Crystal  Space group  System  experiment  Method  Remark  Volume [Å³ per atom]
TiMoN2  P-3m1  -  -  DFT (PBEsol)  -  10
LiPdGa<sub>2</sub>  Fm-3m  -  volume 13.87 Å³/atom (diffraction)  PET-MAD-S 1.6 (machine-learned potential)  -  14
iron selenide (FeSe)  P6<sub>3</sub>mc  -  FeSe (P4/nmm): volume 19.68 Å³/atom (293 K, diffraction)  PET-OMat-S (machine-learned potential)  not the ground state  21
Cs<sub>2</sub>NaAlF<sub>6</sub>  Fm-3m  -  Cs2NaAlF6 (R-3m): volume 16.42 Å³/atom (diffraction)  CHGNet 0.3.0 (machine-learned potential)  -  17
TiSi<sub>2</sub>O<sub>6</sub>  C222  -  -  PBE+U  -  16
Zn<sub>3</sub>SeTe<sub>2</sub>  I-4m2  +1.2% uniaxial deformation along [001]  -  DFT (PBEsol)  -  26
Ca<sub>2</sub>MgZnN<sub>2</sub>I<sub>2</sub>  Cmm2  -  -  DFT (PBEsol)  -  24
Cd3HgTe4  Cm  -0.5% biaxial strain in the (010) plane  -  DFT (PBEsol)  -  34
rock-salt silver bromide  -  at a pressure of 6 GPa  AgBr (Fm-3m) at ambient pressure: volume 24.04 Å³/atom (diffraction)  GFN1-xTB (tight binding)  -  23
In2AlGaO6  Cm  -  -  MACE-MPA-0+D3(BJ) (machine-learned potential)  -  12
InGaNAs  P3m1  -1% isotropic strain within the (11-20) plane  -  DFT (r2SCAN)  -  19
silicon carbide (SiC)  R-3m  -  SiC (R3m): volume 10.36 Å³/atom (diffraction)  SevenNet-0 (machine-learned potential)  -  11